DFT results

Crystal & Symmetry & measured & Theory & Result \\
\hline
Ba3CuGa4 & Pmmn & - & r2SCAN & ρ × λ (worst axis) 143 ×10⁻¹⁶ Ω m² \\
Rb$_{4}$La$_{3}$YS$_{8}$ & R$\bar{3}$m & - & r2SCAN+rVV10 & VB1–VB2 splitting 0.00 eV \\
Pd3PtGa4 & R3 & - & r2SCAN & average volume per atom 15 Å3/atom \\
Sr2SnSe4 & Ama2 & - & HSE06 & computed E$_{g}$ 2.9 eV \\
HfPdCuSi$_{2}$ & I$\bar{4}$m2 & - & r2SCAN & mean Bader basin volume V$_{Bader}$ of Hf 14.3 Å³; mean Bader basin volume V$_{Bader}$ of Pd 17.6 Å³; mean Bader basin volume V$_{Bader}$ of Cu 12.0 Å³; mean Bader basin volume V$_{Bader}$ of Si 15.0 Å³ \\
CH$_{7}$N$_{7}$O$_{4}$ & Pc & volume 9.59 Å³/atom (293 K, diffraction) & r2SCAN+rVV10 & average volume per atom 9 Å3/atom \\
VClF & C2/m & - & r2SCAN+U+rVV10 & electron effective mass along b 1.6 mₑ; m$_{e}$* at 19° from a 3.9 mₑ; electron effective mass at 19° from the normal to the ab plane 11 mₑ \\
SrRhZnSi$_{2}$ & I$\bar{4}$m2 & - & r2SCAN & DOS at the Fermi level 0.52 per eV per atom \\
europium disilicide & I4$_{1}$/amd & - & r2SCAN & volume scaling exponent of the magnetic moment 0.04; bulk modulus −V(∂P/∂V) 62.4 GPa \\
MnGa$_{2}$I$_{6}$Cl$_{2}$ & C2/m & - & r2SCAN+U+rVV10 & density-of-states mass of conduction electrons 0.84 mₑ; effective density of states at the conduction band edge at 300 K 1.9e+19 per cm³; separation between the lowest conduction band and the next one of the same spin 0.33 eV; m$_{h}$* 2.8 mₑ; valence band DOS mass 2.9 mₑ; valence-band effective DOS at 300 K 1.2e+20 per cm³ \\
BaSrSn$_{2}$Sb & Imm2 & - & r2SCAN+rVV10 & ρ × λ (worst axis) 44.1 ×10⁻¹⁶ Ω m² \\
Ba$_{2}$RuAgN & P4/mmm & - & r2SCAN+rVV10 & ρ × λ (worst axis) 42.1 ×10⁻¹⁶ Ω m² \\
KTlCl$_{4}$ & I4$_{1}$/a & - & r2SCAN+rVV10 & VBM-referenced center of mass of the occupied Cl 3p partial DOS -0.98 eV \\
AuCu3-type ThSn$_{3}$ & Pm$\bar{3}$m & volume 26.31 Å³/atom (diffraction) & r2SCAN & average volume per atom 27 Å3/atom \\
SrCdBiF & P4/nmm & - & r2SCAN+rVV10 & hull distance 12 meV per atom; cohesive energy E$_{c}$ 3.57 eV per atom; volumetric mass density 7.37 g/cm3; heat of formation with spin-orbit effects included -1.885 eV per atom \\
Ca4MgAl2Si3O14 & P1 & - & r2SCAN & average Bader charge of Ca 1.65 e; average Bader charge of Mg 1.75 e; average Bader charge of Al 2.56 e; average Bader charge of Si 3.30 e; average Bader charge of O -1.67 e \\
Nb$_{3}$Sb$_{3}$O$_{13}$ & Cm & - & r2SCAN & average Bader charge of Nb 2.90 e; average Bader charge of Sb 2.38 e; average Bader charge of O -1.22 e \\
Cs$_{2}$RbAg$_{3}$P$_{2}$ & R$\bar{3}$m & - & r2SCAN+rVV10 & hull distance 33 meV per atom; cohesive energy E$_{c}$ 2.75 eV per atom; volumetric mass density 5.06 g/cm3 \\
Y$_{3}$MnGaS$_{7}$ & P6$_{3}$ & - & r2SCAN & electric field gradient V$_{zz}$ at Y -5.40 ×10²¹ V/m²; η$_{Q}$(Y) 0.15; electric field gradient V$_{zz}$ at Mn -0.14 ×10²¹ V/m²; η$_{Q}$(Mn) 0.00; magnitude of C$_{Q}$(Mn) 1.12 MHz; highest ν$_{NQR}$(Mn) 0.336 MHz \\
C$_{11}$H$_{15}$CuN$_{3}$O$_{5}$ & P$\bar{1}$ & - & r2SCAN+rVV10 shifted to the HSE06 gap & index of refraction at 589 nm along a principal axis tilted 34° from a 1.52; refractive index at 589 nm in a direction 55° from the b axis 1.79; RI at 589 nm (32° from the c axis) 1.95 \\
P$_{2}$Se$_{2}$O$_{9}$ & Cc & - & r2SCAN & computed volume deformation potential of the minimum direct band gap -4.69 eV; bulk modulus −V(∂P/∂V) 59.2 GPa \\
C16H22Ce2O14P4 & P-1 & - & HSE06 & computed E$_{g}$ 3.8 eV \\
KTl3Th2Te6 & C2/m & - & r2SCAN+rVV10 & average volume per atom 37 Å3/atom \\
LiGa(NH$_{2}$)$_{4}$ & P2$_{1}$/c & - & r2SCAN & r2SCAN band gap before spin-orbit correction 3.77 eV \\